Simulation summary

Ni2NbSn (Fm-3m)
functional: r2SCAN
transverse sound velocity: 2.22 km s⁻¹

sulvanite (Cu₃VS₄)
functional: HSEsol
computed band gap: 2.0 eV
experiment: optical gap = 1.3 eV (at an unstated temperature, by infrared absorption)

TmPO4 (I41/amd)
functional: rVV10
a-axis lattice constant: 6.865 Å
unit cell dimension c: 6.043 Å
experiment: a = 6.83, c = 5.98 Å (xenotime, single crystal, single-crystal X-ray diffraction)

Pd2ZrGa (Fm-3m)
functional: r2SCAN0
E_form: -0.9 eV/atom

chalcopyrite CuGaTe2 (I-42d)
functional: revTPSS
bulk modulus B0: 53 GPa
experiment: bulk modulus = 51.5 GPa (from speeds of sound)

spinel MnV₂O₄
functional: rev-vdW-DF2
mean atomic volume: 11 A^3/atom
experiment: volume = 11.04 Å³/atom (diffraction)

chalcopyrite LiGaTe2 (I-42d), on the r2SCAN+rVV10 structure
functional: r2SCANh
computed Eg (direct): 2.76 eV
experiment: band gap = 2.31 eV (chalcopyrite)

BaMn₂P₂ (I4/mmm, #139)
functional: r2SCAN+D3
computed Eg (direct): 0.55 eV

rock-salt CaTe (Fm-3m)
functional: HSE06
mean atomic volume: 32 A^3/atom
experiment: volume = 31.93 Å³/atom (diffraction)

cotunnite-type PbBr₂
functional: HSEsol
computed band gap: 3.9 eV
experiment: band gap = 4.1 eV (8 K, two-photon excitation spectroscopy)

tetragonal Zn₃P₂
functional: vdW-DF-cx
mean atomic volume: 18 A^3/atom
experiment: volume = 18.59 Å³/atom (diffraction)

β-GeS2 (P21/c)
functional: B3LYP
remark: it relaxed far from the starting structure
computed band gap: 3.8 eV
experiment: GeS2 (amorphous): optical gap = 3.15 eV

alpha-BeH2 (Ibam)
functional: HSE06
computed Eg (direct): 6.62 eV

hexagonal CdS
functional: r2SCAN
energy of cohesion: 2.81 eV/atom
experiment: cohesive energy = 131.6 kcal/mol

dioptase (CuSiO₃·H₂O)
functional: rVV10
E_form: -1.6 eV/atom
experiment: formation enthalpy = -324.8 kcal/mol for CuSiO3(H2O) (dioptase)

La5Si3 (I4/mcm)
functional: HSE06+D3
mean atomic volume: 26 A^3/atom
experiment: volume = 28.05 Å³/atom (diffraction)

Fe₂Ge₃ (P-4c2, #116)
functional: optB86b-vdW
a-axis lattice constant: 5.504 Å
unit cell dimension c: 8.930 Å
experiment: a = 5.599, c = 8.953 Å (single crystal, 298 K, single-crystal X-ray diffraction)

cubic PbF₂
functional: vdW-DF2
c33: 98.1 GPa
c44: 20.0 GPa
c66: 20.0 GPa
experiment: C44 = 24.54 GPa (fluorite, single crystal)

tetragonal CsAuBr₃ perovskite (I4/mmm, #139)
functional: r2SCAN
mean atomic volume: 35 A^3/atom

tetragonal Mn₂Sb
functional: HSEsol
a-axis lattice constant: 4.249 Å
unit cell dimension c: 6.473 Å
experiment: a = 4.08, c = 6.55 Å (C38)

GdFe3(BO3)4 (R32)
functional: rVV10
mean atomic volume: 10 A^3/atom
experiment: volume = 9.87 Å³/atom (297 K, diffraction)

chalcopyrite CdSiAs₂
functional: HSE06
static dielectric constant κ: 13

Cr₂GeC MAX phase (P6₃/mmc, #194)
functional: BLYP
mean atomic volume: 12 A^3/atom

alpha-Sn (Fd-3m, #227)
functional: optB86b-vdW
remark: without LO-TO splitting
ω_max(Γ): 177 1/cm
experiment: Sn (diamond cubic (alpha-Sn), Fd-3m): highest zone-centre phonon = 198 cm⁻¹ (film, 300 K, Raman spectroscopy)

Yb2CdS4 (Fd-3m)
functional: PBEsol
E_form: -1.4 eV/atom

GdAl₂ (Fd-3m, #227)
functional: LDA
Gd spin magnetic moment ms: 7.12 μB

alpha-CoI₂, on the r2SCAN+U+rVV10 structure
functional: TASK
computed band gap: 1.2 eV

Ba₂SmInTe₅ (Cmc2₁, #36)
functional: revPBE
a-axis lattice constant: 4.643 Å
unit-cell parameter b: 21.020 Å
unit cell dimension c: 14.480 Å
experiment: a = 4.535, b = 20.151, c = 14.086 Å (153 K, diffraction, on the paper's own axes)

alpha-Ti (P63/mmc)
functional: revPBE
P-wave velocity: 6.18 km s⁻¹
transverse sound velocity: 3.27 km s⁻¹
Debye temperature TD: 417 K
experiment: longitudinal speed of sound = 6.07 km/s (polycrystal, 295 K), transverse speed of sound = 3.11 km/s (polycrystal, 293 K), Debye temperature = 420 K (α, calorimetric)

BaZnF₄ (Cmc2₁, #36)
functional: MS2
mean atomic volume: 15 A^3/atom
experiment: volume = 14.79 Å³/atom (50 K, diffraction)

CeCo₃B₂ (P6/mmm, #191)
functional: AM05
P-wave velocity: 6.91 km s⁻¹
transverse sound velocity: 3.73 km s⁻¹
Debye temperature TD: 565 K
experiment: Debye temperature = 278 K (calorimetric, specific heat)

HgCl₂ (Pnma, #62)
functional: r2SCANh
computed Eg (direct): 4.06 eV
experiment: band gap = 4.4 eV